First-principles data

We ran r2SCAN+rVV10 on BiU2N2 in I4/mmm and found that its net magnetic moment is 0.6 μB/atom.
When VCrRh6 in P4/mmm is calculated with r2SCAN, the volume is 13 Å³/atom.
When FeO2H in P6_3/mmc, #194 is calculated with r2SCAN+rVV10, the net magnetic moment is 0.0 μB/atom.
We ran PBE on MgSn2F6 in C2/c, #15 and found that its volume is 22 Å³/atom.
We ran r2SCAN+rVV10 on Sb2C4O3 in P-3 and found that its volume is 16 Å³/atom.
When HgSb2O6 in P-31m, #162 is calculated with r2SCAN, the density is 7.50 g/cm³, the energy above competing phases is -11 meV/atom and the cohesive energy is 3.79 eV/atom.
When NiMn2TiO6 in R3, #146 is calculated with r2SCAN+U, the volume is 10 Å³/atom.
When Ca3PCl3 perovskite is calculated with PBE, the density is 2.30 g/cm³, the energy above competing phases is -33 meV/atom and the cohesive energy is 3.98 eV/atom.
We ran PBE on SmZn5 in P6/mmm, #191 (compare: unasked) (remark: 4f levels left out) and found that its volume in PBE is 17.52 Å³ per atom and its formation energy in PBE is -0.304 eV per atom. In the lab, it shows a volume of 17.68 Å³/atom (diffraction).
When Y3Cm2P4 in R-3m, #166 is calculated with r2SCAN, the volume is 25 Å³/atom.
We ran r2SCAN on Rb2KTlF6 in Fm-3m and found that its formation energy is -2.6 eV/atom.
When Cd2Mn3Te5 in R3m, #160 is calculated with r2SCAN+rVV10 (remark: the magnetic order is undecided), the net magnetic moment is 0.0 μB/atom.
When KMn2PTe in I4mm, #107 is calculated with r2SCAN+rVV10, the formation energy is -0.8 eV/atom.
When YAgTe2 in P-3m1, #164 is calculated with HSE06, the calculated least direct gap is 1.80 eV.
We ran r2SCAN on Rb2Ba3O3F2 in I4/mmm, #139 and found that its shear modulus is 24 GPa and its Young's modulus is 63 GPa.
We ran r2SCAN on TiF4 in I4/mmm, #139 and found that its formation energy is -3.6 eV/atom. Experimentally, TiF4 (Pnma) has a formation enthalpy of -1650.1 kJ/mol (298 K).
We ran r2SCAN+U on LaMnO3 in R-3c and found that its density is 6.65 g/cm³ and its states at Fermi level is 0.05 per eV per atom. Measurements on it find a density of 6.785 g/cm³ (trigonal R-3c, polycrystal, XRD Rietveld).
We ran rev-vdW-DF2 on GeF4 in I-43m, #217 and found that its net magnetic moment is 0.0 μB/atom.
We ran r2SCAN on ThMn2CoGe in I4mm, #107 and found that its largest atomic moment is 3.48 μB, its magnetisation is 0.00 T, its size of the spin polarisation at Fermi level is 0.0 % and its lead of parallel spins over the best other order is -42 meV per magnetic atom.
We ran r2SCAN+rVV10 on Re3Se4Br in P-1, #2 and found that its volume is 23 Å³/atom. As measured, Re3Se4Br (P21/c) has a volume of 24.55 Å³/atom (diffraction).
When Lu5Pt3B in P6_3/mcm, #193 is calculated with r2SCAN, the volume is 20 Å³/atom.
When V5W2Os in Amm2, #38 is calculated with r2SCAN, the net magnetic moment is 0.0 μB/atom.
When stannite Cu2HgSnSe4 in I-42m, #121 is calculated with r2SCAN, the net magnetic moment is 0.0 μB/atom.
When RbBaUTe3 in C2/m, #12 is calculated with PBE, the net magnetic moment is 0.0 μB/atom.
We ran r2SCAN+rVV10 on Cs2KBiBr6 in P-1, #2 and found that its volume is 40 Å³/atom.
We ran PBE on Sc2NiGe in Pnma and found that its density is 4.95 g/cm³, its energy above competing phases is 68 meV/atom, its cohesive energy is 4.85 eV/atom and its states at Fermi level is 0.90 per eV per atom.
When RbAuI2 in I-42m, #121 is calculated with PBEsol's bands and phonons, by Fröhlich's formula, the Fröhlich coupling α of the more strongly coupled carrier is 5.0.
We ran r2SCAN+U on Lu3CrO6 in R-3, #148 (remark: the magnetic order is undecided) and found that its net magnetic moment is 0.3 μB/atom.
We ran LDA on ZnPdF6 in R-3, #148 (compare: mixture) and found that its volume in LDA is 11.25 Å³ per atom and its formation energy in LDA is -1.875 eV per atom. Measurements on it find a volume of 12.10 Å³/atom (diffraction).
We ran r2SCANh on Lu3TaO7 in P2_1/c, #14 and found that its net magnetic moment is 0.0 μB/atom.
We ran r2SCAN on TiNb2C3 in P-3m1, #164 and found that its density is 6.85 g/cm³, its energy above competing phases is 10 meV/atom, its cohesive energy is 7.50 eV/atom and its states at Fermi level is 0.31 per eV per atom.
We ran r2SCAN+rVV10 on Li4Ba3Bi2As2 in Immm and found that its volume is 27 Å³/atom.